Computed values

AgCuAl2S4 (I-4) | DFT-PBEsol (remark: without LO-TO splitting) | top optical phonon 446 cm-1
Ir3Si (#221), with the lattice vectors of Ni3Si | DFT-PBE (remark: without LO-TO splitting) | top optical phonon 408 cm-1
InAl3N4 (P3m1) | DFT-PBEsol (remark: without LO-TO splitting) | top optical phonon 807 cm-1
B6InSb7 (#160) | PET-OMat-S (machine-learned potential) (remark: without LO-TO splitting) | top optical phonon 606 cm-1
GeNiRuSi (#6) | SevenNet-0 (machine-learned potential) (remark: without LO-TO splitting) | top optical phonon 345 cm-1
CoNiTe2 (#164) | DFT-r2SCAN (remark: without LO-TO splitting) | top optical phonon 204 cm-1
ordered MoSeTe0.5S0.5, freestanding sheet, +1.5% equibiaxial in-plane strain | DFT-PBE (remark: without LO-TO splitting) | top optical phonon 327 cm-1
Ca2LuO6Ta (#123) | DFT-PBE (remark: without LO-TO splitting) | top optical phonon 820 cm-1
Hf3TiSe8 (C2/m) | PET-MAD-S 1.6 (machine-learned potential) (remark: without LO-TO splitting) | top optical phonon 254 cm-1
Co3Rh (#65) | MACE-MPA-0 (machine-learned potential) (remark: without LO-TO splitting) | top optical phonon 242 cm-1
WZ AsIn, +0.5% (0001) biaxial strain | SevenNet-0 (machine-learned potential) (remark: without LO-TO splitting) | top optical phonon 188 cm-1; vs observed: AsIn (P63mc): highest zone-centre phonon = 217.2 cm⁻¹ (nanostructure, 78 K, Raman scattering)
BiHf2LiO6 (#12) | MACE-MPA-0+D3(BJ) (machine-learned potential) (remark: without LO-TO splitting) | top optical phonon 703 cm-1
ordered Mg0.5Zn0.5Se (#160) | DFT (LDA) (remark: without LO-TO splitting) | top optical phonon 303 cm-1
PbSiO3 (Cmcm) | MACE-MPA-0+D3(BJ) (machine-learned potential) (remark: without LO-TO splitting) | top optical phonon 714 cm-1
PbSSeSn (#25), [010]–[100] shear strain: +1.5% | SevenNet-l3i5 (machine-learned potential) (remark: without LO-TO splitting) | top optical phonon 163 cm-1
GaS2Tl (#187) | PET-OMat-S+D3(BJ) (machine-learned potential) (remark: without LO-TO splitting) | top optical phonon 321 cm-1